## ruthenia (RuO2) in C2/m, monoclinic, biaxial ε∥ = +1%, (001) plane
r2SCAN results
lattice constant a: 14.09 Å
lattice constant b: 3.130 Å
lattice constant c: 4.571 Å
density: 6.585 g/cm³
mean distance to the nearest neighbour: 1.938 Å
shortest distance from O to its first shell of neighbours: 1.913 Å
measured: unstrained RuO2 (rutile, P42/mnm): density 6.97 g/cm³

## CdSb2 in I4122, tetragonal
r2SCAN results
lattice constant a: 8.712 Å
lattice constant c: 5.076 Å
density: 6.136 g/cm³
mean distance to the nearest neighbour: 2.865 Å
shortest distance from Cd to another atom: 2.918 Å

## UFe2Si2 in I4/mmm, tetragonal, biaxial ε∥ = +0.75%, (001) plane
PBEsol results
lattice constant a: 3.933 Å
lattice constant c: 9.107 Å
density: 9.570 g/cm³
mean distance to the nearest neighbour: 2.400 Å
shortest distance from U to its first shell of neighbours: 3.008 Å
longest distance from U to its first shell of neighbours: 3.365 Å
measured: unstrained UFe2Si2 (I4/mmm): a = 3.945 Å

## SnCd3Se4 in I4/mmm, tetragonal
r2SCAN results
lattice constant a: 5.782 Å
lattice constant c: 11.47 Å
density: 6.681 g/cm³
mean distance to the nearest neighbour: 2.843 Å
shortest distance from Cd to its first shell of neighbours: 2.794 Å
longest distance from Cd to its first shell of neighbours: 2.892 Å